DFT results

Sn2Te3Se [R-3m]; r²SCAN; computed energy band gap: 0.00 eV
hexagonal ordered Ge1.5Si1.5N4 [No. 174], +1.5% biaxial strain in the (0001) plane, other dimensions held; HSE06@PBE; computed energy band gap: 4.09 eV
LaCoO3 [Imma], no spin; PBEsol; computed energy band gap: 0.00 eV; vs experimental value: LaCoO3 (rhombohedral distorted perovskite, R-3c): band gap 0.6 eV
Ga2PAs [P3m1], +3% biaxial strain in the (0001) plane; PBEsol; computed energy band gap: 0.51 eV; vs experimental value: unstrained Ga2PAs (alloy, F-43m): band gap 2.0 eV (300 K)
tetragonal AgIn3 [No. 139], -1% biaxial strain in the (001) plane; PBEsol; computed energy band gap: 0.00 eV
tetragonal RuCoPd2Si8 [No. 99], +3% biaxial strain in the (001) plane; WC; computed energy band gap: 0.00 eV
Sb2SeTe2, nanosheet, +2.4% biaxial strain in its plane; HSE06@PBE; computed energy band gap: 1.03 eV
tetragonal Ca6PBiCl6 [No. 123]; HSE06@PBE; computed energy band gap: 2.73 eV
GeBiSbSe4, nanosheet, -1.2% biaxial strain in its plane; HSE06; computed energy band gap: 0.40 eV
orthorhombic HfSn2GeO8 [No. 47], +0.8% biaxial strain in the (100) plane; PBE0@PBE; computed energy band gap: 3.68 eV
trigonal ScTaO2Te2 [No. 156]; LDA; computed energy band gap: 0.00 eV
tetragonal Cu2ZnSnSe4 [No. 121], +1.6% biaxial strain in the (001) plane; HSE06; computed energy band gap: 0.49 eV; vs experimental value: unstrained Cu2ZnSnSe4 (tetragonal, I-4): band gap 1.0 eV
lonsdaleite Ge, +2.4% biaxial strain in the (10-10) plane; r²SCAN; computed energy band gap: 0.00 eV
YGa3O6 [R3], -3% biaxial strain in the (0001) plane; HSE06@PBE; computed energy band gap: 4.49 eV
monoclinic TaNbO5 [No. 11], -4.5% biaxial strain in the (001) plane; PBE0@PBE; computed energy band gap: 4.27 eV
tetragonal AsF5 [No. 87]; PBE0@PBE; computed energy band gap: 6.86 eV
ReSSe, nanosheet; PBE+SOC; computed energy band gap: 0.00 eV
orthorhombic AgInBi [No. 44], -2% uniaxial strain along [010]; PBE; computed energy band gap: 0.00 eV
orthorhombic ordered CdSe0.25Te0.75 [No. 25], -3% biaxial strain in the (100) plane; HSE06@PBE; computed energy band gap: 1.17 eV
NaNbO3 [R3c]; LDA; computed energy band gap: 2.67 eV; vs experimental value: NaNbO3 (Pbcm): band gap 3.26 eV
In2GaAsSb2 [P3m1]; LDA (VWN); computed energy band gap: 0.00 eV
orthorhombic Pt2Pd4GeSi2 [No. 38], +1.6% uniaxial strain along [001]; PBE; computed energy band gap: 0.00 eV
trigonal ZrSi2C3 [No. 156]; r2SCAN+rVV10; computed energy band gap: 0.00 eV
rhombohedral Mo3Cr3Si2 [No. 155], +1.5% uniaxial strain along [0001]; PBEsol; computed energy band gap: 0.00 eV
GeSi4 [Cm], -0.5% biaxial strain in the (100) plane; GFN1-xTB (tight binding); computed energy band gap: 0.36 eV; vs experimental value: Si0.8Ge0.2 (alloy, amorphous): optical gap 1.62 eV (film, hydrogenated (a-Si1-xGex:H), glow discharge)
monoclinic SnSi2Se6 [No. 5]; HSE06@PBE; computed energy band gap: 1.52 eV
tetragonal ordered Cd0.25Zn0.75S [No. 99]; HSE06; computed energy band gap: 0.00 eV; vs experimental value: Cd0.25Zn0.75S (alloy, P63mc): band gap 3.2 eV (film, optical absorption)
CdZnTe2 [P-4m2]; r²SCAN; computed energy band gap: 1.38 eV
h-BN, +3% uniaxial strain along [11-20]; GW (G₀W₀@PBEsol); computed energy band gap: 4.96 eV; vs experimental value: unstrained BN (hexagonal, P63/mmc): band gap 6.4 eV (approximate)
K4NaCl5 [C2/m]; HSE06@PBE; computed energy band gap: 6.29 eV
cadmoselite (CdSe), +2.25% shear strain between [11-20] and [1-100]; HSEsol; computed energy band gap: 1.56 eV; vs experimental value: unstrained CdSe (P63mc): band gap 1.74 eV (300 K)
tetragonal KHF2 [No. 140], +2.4% biaxial strain in the (110) plane; GW (G₀W₀@PBE); computed energy band gap: 11.33 eV